DFT results

## tetragonal LiSiBO4 (I-4)
hybrid DFT (HSE06) results
computed least direct gap: 9.10 eV

## trigonal Hf5Hg3C4 (P-3m1)
r2SCAN+rVV10 results
magnetic moment: 0.0 μB/atom

## cubic Na2Ca3Pd8Pb3 (Pm-3m), (110) surface
r2SCAN+rVV10 results
surface energy: 0.8 J/m2

## orthorhombic PbThSe3 (Pnma), H at an interstitial site (H_i)
the study of a defect (r2SCAN+rVV10, against HSE06's band edges) results
defect's formation energy in mid-gap, under the growth that favours it: 1.19 eV

## MgBr2 (P-3m1)
hybrid DFT (HSE06) results
computed least direct gap: 5.58 eV
experiment: band gap 8.2 eV

## AlSb–GaSb alloy (28% GaSb) doped with Zn to 10^19.35 cm⁻³, grown at 700 °C, anion share 0.7 and a hydrogen partial pressure of 10^−1 bar, with a post-growth anneal at 450 °C
Our DFT code (r2SCAN) results
log10 of the holes per cm³: 19.35
log10 of the compensating charge per cm³: 14.28
supersaturation: -0.627 eV

## cubic LaAu (Fm-3m), (210) surface
DFT (PBE) results
work function: 3.0 eV

## GaAs doped to 10^20.1 cm⁻³ with beryllium and grown at 900 °C in 10^0 bar of hydrogen with the anion chemical potential a fraction 0.56 of the way from the anion-poor to the anion-rich limit
VASP (PBEsol with hybrid band edges) results
remark: in holes, at the solubility limit
log10 of the doping limit per cm³: 20.16

## rhombohedral PbZn4Sn3O12 (R3c)
r2SCAN+rVV10 results
magnetic moment: 0.0 μB/atom

## fluorite-type ScH2 (Fm-3m)
r2SCAN+rVV10 results
volume: 9 Å³/atom
experiment: volume 9.12 Å³/atom (diffraction)

## strained InP:C with N_C = 4×10¹³ cm⁻³ and ε = +0.6%
VASP (PBEsol) results
remark: the next with an even envelope
splitting to the next level: 24.1 meV

## 2H-AlGa3N4 voltage-blocking layer 2.6 µm thick with 1e16 cm-3 doping
DFT (PBEsol) results
energy above the binaries: 4.1 meV per atom

## rhombohedral Re2Os2Ir (R-3m)
DFT (r2SCAN) results
formation energy: -0.1 eV/atom

## ZrFe2CP (Cmcm)
DFT (r2SCAN) results
largest atomic moment: 1.71 μB
magnetisation: 0.00 T
size of the spin polarisation at Fermi level: 0.0 %
lead of parallel spins over the best other order: -85 meV per magnetic atom

## HfNi2Si2 (I4/mmm), interstitial H
DFT (r2SCAN) results
binding energy of one added H atom: -0.75 eV
volume that one added H atom takes up: 2.3 Å³
change of the cell's net moment with one H atom added: 0.00 μB

## monoclinic CoCuGa (P2/m), (001) surface
RPBE results
adsorption energy of H by RPBE: -0.33 eV

## triclinic MgMoO3 (P-1)
DFT (r2SCAN) results
computed least direct gap: 0.62 eV

## Ni3Ge containing 3.2% copper in place of germanium
VASP (PBEsol), unrelaxed results
antiphase boundary energy on the cross-slip plane: 442 mJ/m²
change of the lattice constant by the solute: -0.159 %

## As-doped ZnTe (10^17.6 cm⁻³) grown at 500 °C with an anion share of 0.1
VASP (PBEsol with hybrid band edges) results
log10 of the holes per cm³: 17.50
acceptor level: 0.0495 eV
log10 of the compensating charge per cm³: 14.88
supersaturation: -0.217 eV

## Tl2YCuCl6 (R3)
r2SCAN+rVV10 results
computed least direct gap: 2.43 eV

## monoclinic Li2GeO3 (C2/m)
PBE0 results
volume: 8 Å³/atom
experiment: Li2GeO3 (Cmc21): volume 10.66 Å³/atom (diffraction)

## tetragonal Ti5(CN2)N5 (P4/mmm)
DFT (r2SCAN) results
energy above competing phases: 57 meV/atom
cohesive energy: 6.41 eV/atom
states at Fermi level: 0.22 per eV per atom

## rhombohedral Mg7Ga4B12 (R3m), spin-restricted
DFT (r2SCAN) results
computed band gap: 0.0 eV

## Zr on nitride planes Al·Al·Al·Al·Al·Al·Ga·Ga·Ga on GaN at −1.5% strain, In in channel plane 2
DFT (PBEsol) results
remark: planes in order from the GaN
sheet density: 12.4 10¹²/cm²
mean barrier height: 1.61 eV
least buckling of a nitride plane: 0.59 Å
depth of the electron gas: 3.63 Å
subband splitting: 0.962 eV